DFT results

Task: estimate the PET-OMat-S (machine-learned potential) result for cubic ScAgCuIn (F-43m, No. 216) (-1% (001) biaxial strain) (remark: without LO-TO splitting).
Answer: ω_max(Γ) 203 cm^-1

Task: estimate the DFT (r2SCAN) result for AlB2PAs2 (Imm2) (at 15 GPa) (remark: without LO-TO splitting).
Answer: ω_max(Γ) 803 cm^-1

Q: What does DFT (r2SCAN) give for orthorhombic ordered Ga0.5Al0.5As0.5Sb0.5 (Pmc2_1, No. 26) (remark: without LO-TO splitting)?
A: The ω_max(Γ) is 353 cm^-1.

Task: estimate the hybrid DFT (HSE06) result for YScC (P2/m) (+1.6% uniaxial strain along [010]) (remark: without LO-TO splitting).
Answer: ω_max(Γ) 551 cm^-1

Q: What does Stillinger-Weber (force field) give for ZnTe (P63mc) (at 4 GPa) (remark: without LO-TO splitting)?
A: The ω_max(Γ) is 296 cm^-1.
Experiment gives ZnTe (F-43m) at ambient pressure a highest zone-centre phonon of 176.8 cm⁻¹ (inelastic neutron scattering at room temperature).

Q: What does DFT (r2SCAN) give for monoclinic KSeO2H (P2_1/m, No. 11) (remark: without LO-TO splitting)?
A: The ω_max(Γ) is 1946 cm^-1.

Task: estimate the DFT (PBEsol) result for tetragonal Zr8CuRuRh2 (I4/mmm, No. 139) (remark: without LO-TO splitting).
Answer: ω_max(Γ) 227 cm^-1

Task: estimate the DFT (PBEsol) result for rhombohedral Sc4Au3In (R-3m, No. 166) (+2% (10-10) biaxial strain) (remark: without LO-TO splitting).
Answer: ω_max(Γ) 223 cm^-1